{"formula": "TlIrTe2", "sg": "P-3m1", "xc": "HSE06", "remark": "without LO-TO splitting", "top optical phonon [cm⁻¹]": 186}
{"formula": "Ge3SnS3Se", "sg": "R3m", "xc": "PET-OMAD-S (machine-learned potential)", "bulk modulus [GPa]": 45}
{"formula": "MoRu3Co2", "sg": "P-6m2, no. 187", "xc": "PBEsol+SOC", "density of states within about 0.2 eV of the Fermi level [states/eV per atom]": 1.121, "largest spin moment on one atom [μB]": 1.154, "largest orbital moment on one atom, in size [μB]": 0.068}
{"formula": "RhPt2Zn", "sg": "Cmmm, no. 65", "case": "-3% isotropic strain within the (001) plane", "xc": "PET-OMat-S (machine-learned potential)", "volume [Å³ per atom]": 14}
{"formula": "BaGa2O4", "sg": "Fd-3m, no. 227", "xc": "r2SCAN+D4", "mean electronic relative permittivity": 4.149, "long-wavelength refractive index (mean over directions)": 2.037, "birefringence (extraordinary less ordinary index)": 0.000}
{"formula": "Ag2CuPS4", "sg": "I-4, no. 82", "xc": "TASK", "mean electron mass [electron masses]": 0.30}
{"formula": "LiRhSe2", "sg": "R3m, no. 160", "xc": "PBEsol+DMFT", "largest lasting moment of a d shell in the paramagnet [μB]": 0.000, "largest instantaneous moment of a d shell [μB]": 1.161}
{"formula": "LaRhPt", "sg": "Imma, no. 74", "xc": "PBEsol", "lowest optical phonon at the zone centre (negative if imaginary) [cm⁻¹]": 62.04, "electron-phonon coupling constant λ": 0.473, "electrons' mean free path at 300 K [nm]": 3.817}
{"formula": "HfW", "sg": "Fd-3m, no. 227", "xc": "HISS", "theoretical band gap [eV]": 0.0}
{"formula": "Ca4AsSe2Cl", "sg": "I4/mmm, no. 139", "xc": "r2SCAN", "density [g/cm³]": 3.402, "mean distance to the nearest neighbour [Å]": 2.910, "lattice constant a [Å]": 5.899, "lattice constant c [Å]": 12.03, "mean distance from the Se site to its 6 nearest neighbours [Å]": 2.972}
{"formula": "NbWB", "sg": "Cmcm, no. 63", "xc": "r2SCAN", "remark": "doubtful", "Drude plasma energy (mean over directions) [eV]": 4.450}
{"formula": "BiSBr", "sg": "P21/m, no. 11", "case": "(100) biaxial strain, ε_∥ = +1.6%, ε_⊥ = 0", "experimental value": "unstrained BiSBr (Pnma): highest zone-centre phonon 286.7 cm⁻¹ (Raman spectroscopy)", "xc": "HSE06+D3", "remark": "without LO-TO splitting", "top optical phonon [cm⁻¹]": 285}
{"formula": "W2Se3Te", "sg": "P3m1, no. 156", "xc": "r2SCAN+rVV10", "lowest optical phonon at the zone centre (negative if imaginary) [cm⁻¹]": 21.78}
{"formula": "MgLaAuZn", "sg": "Imm2, no. 44", "xc": "r2SCAN", "lattice constant a [Å]": 5.022, "lattice constant b [Å]": 5.037, "lattice constant c [Å]": 7.106, "density [g/cm³]": 7.863, "mean distance to the nearest neighbour [Å]": 3.074, "mean distance from Au to its 8 nearest neighbours [Å]": 3.079}
{"formula": "HgMg2S2Te", "sg": "P3m1, no. 156", "xc": "PET-MAD-S 1.6 (machine-learned potential)", "lowest optical phonon at the zone centre (negative if imaginary) [cm⁻¹]": 19.70}
{"formula": "TiNbZn", "sg": "Imm2, no. 44", "xc": "r2SCAN", "energy of formation [eV per atom]": -0.1}
{"formula": "Hf3SSe4Te", "sg": "P3m1, no. 156", "case": "[11-20] axis strained uniaxially by -0.5%", "xc": "rVV10", "density of states within about 0.2 eV of the Fermi level [states/eV per atom]": 0.202, "energy relative to the unstrained cell [meV/atom]": 0.234, "uniaxial stress, positive in tension [GPa]": -0.469}
{"formula": "HfTi3Si2C6", "sg": "P3m1, no. 156", "case": "(0001) biaxial strain, ε_∥ = +1.5%, ε_⊥ = 0", "xc": "HSE06", "theoretical band gap [eV]": 1.5}
{"formula": "Y3GaSe2", "sg": "Immm, no. 71", "case": "-2% isotropic strain within the (001) plane", "xc": "PBEsol", "remark": "without LO-TO splitting", "top optical phonon [cm⁻¹]": 225}
{"formula": "GaSe", "sg": "Cm, no. 8", "experimental value": "GaSe (P63/mmc): volume 24.24 Å³/atom (diffraction)", "xc": "PET-OMAD-S+D3(BJ) (machine-learned potential)", "volume [Å³ per atom]": 23}
{"formula": "ZrAgIn2", "sg": "P4/mmm, no. 123", "xc": "PBEsol", "remark": "without LO-TO splitting", "top optical phonon [cm⁻¹]": 199}
{"formula": "RuIr2", "sg": "P-3m1", "xc": "optB88-vdW", "density of states within about 0.2 eV of the Fermi level [states/eV per atom]": 0.917, "mean Fermi velocity [10⁵ m/s]": 6.422}
{"formula": "BaRhSi3", "sg": "Fmm2, no. 42", "xc": "HSE06", "theoretical band gap [eV]": 0.0}
{"formula": "AuAlS2", "sg": "R-3m, no. 166", "xc": "PBEsol", "mean electron mass [electron masses]": 0.30}
{"formula": "L12 TiAl3", "case": "[110] axis strained uniaxially by +1%", "xc": "PBEsol", "remark": "without LO-TO splitting", "top optical phonon [cm⁻¹]": 352}
{"formula": "TiNi2Si2", "sg": "P4/mbm, no. 127", "xc": "PBEsol", "transverse speed of sound in a polycrystal [km/s]": 3.439, "elastic Debye temperature [K]": 501.7}
{"formula": "W4S3Se5", "sg": "P3m1, no. 156", "case": "(0001) biaxial strain, ε_∥ = +2.4%, ε_⊥ = 0", "xc": "PET-OMAD-S+D3(BJ) (machine-learned potential)", "remark": "without LO-TO splitting", "top optical phonon [cm⁻¹]": 405}
{"formula": "YMoSn", "sg": "P4/nmm, no. 129", "xc": "HSE06", "volume [Å³ per atom]": 22}
{"formula": "TiPt5", "sg": "Cmmm, no. 65", "xc": "SevenNet-0 (machine-learned potential)", "lowest optical phonon at the zone centre (negative if imaginary) [cm⁻¹]": 42.74}
{"formula": "Ba2CoGa", "sg": "R3m, no. 160", "case": "keeping the Ba2PtGa lattice", "xc": "HSE06", "remark": "without LO-TO splitting", "top optical phonon [cm⁻¹]": 165}
{"formula": "PbMg4Se5", "sg": "Imm2, no. 44", "xc": "r2SCAN", "energy of formation [eV per atom]": -1.2}
{"formula": "Ti2SSeTe2", "sg": "Pm, no. 6", "xc": "optB88-vdW", "remark": "without LO-TO splitting", "top optical phonon [cm⁻¹]": 327}